Computed values

DFT (PBEsol) run on In2GaN2Sb (space group P3m1, #156) finished: mean atomic volume = 18.4 Å3/atom
DFT (PBEsol) run on TiO2 (space group Fd-3m) finished: mean atomic volume = 24.3 Å3/atom; vs measured: TiO2 (P42/mnm): volume 10.39 Å³/atom (diffraction)
MACE-MPA-0 (machine-learned potential) run on CsRbMnF6 (space group F-43m) finished: mean atomic volume = 19.7 Å3/atom
MACE-MPA-0 (machine-learned potential) run on Nb2Si3C5 (space group R3m) finished: mean atomic volume = 11.9 Å3/atom
DFT (r2SCAN) run on YGaAl2N4 (space group Pm, #6) finished: mean atomic volume = 12.4 Å3/atom
PET-OMat-S (machine-learned potential) run on HgCd2SSe2 (space group Imm2, #44) finished: mean atomic volume = 28.9 Å3/atom
DFT (PBEsol) run on BiSbO4 (space group P-1), at 5 GPa finished: mean atomic volume = 12.9 Å3/atom; vs measured: BiSbO4 (C2/c) at ambient pressure: volume 12.86 Å³/atom (293 K, diffraction)
SevenNet-l3i5 (machine-learned potential) run on ScGe2TaO6 (space group Fm-3m, #225) finished: mean atomic volume = 12.9 Å3/atom
AM05 run on PbGeSi14 (space group P-42m, #111) finished: mean atomic volume = 21.4 Å3/atom
PET-MAD-S 1.6+D3(BJ) (machine-learned potential) run on Ga2PAs (space group Cmm2, #35), -1% [100] uniaxial strain finished: mean atomic volume = 21.0 Å3/atom
rVV10 run on Pb4SOSeTe (space group Pm, #6) finished: mean atomic volume = 30.0 Å3/atom
rev-vdW-DF2 run on MoPtSe4 (space group P-6m2, #187), at 1.5 gigapascals finished: mean atomic volume = 20.2 Å3/atom
DFT (PBEsol) run on 27R-SiC finished: mean atomic volume = 10.3 Å3/atom; vs measured: volume 10.34 Å³/atom (27-layer polytype, diffraction)
PET-OMat-S (machine-learned potential) run on AgTe (space group F-43m) finished: mean atomic volume = 31.8 Å3/atom; vs measured: AgTe (Pnma): volume 25.74 Å³/atom (diffraction)
DFT (PBE) run on Al4Ga3As7 (space group R3m) finished: mean atomic volume = 23.6 Å3/atom
DFT (PBEsol) run on Ti3Mn3InSb (space group Amm2) (remark: doubtful) finished: mean atomic volume = 15.4 Å3/atom